Calculated properties

We ran r²SCAN on Ba2W2N5 (No. 14) and found that its V/N is 21 Å3/atom. When Ba3Mo2O7 (No. 139) is calculated with HSE06, the V/N is 15 Å3/atom. We ran r²SCAN on PbNd4Te3 (No. 65) and found that its V/N is 33 Å3/atom. We ran r²SCAN+rVV10 on rutile MnO2 and found that its V/N is 9 Å3/atom. In the lab, it shows a volume of 9.24 Å³/atom (diffraction).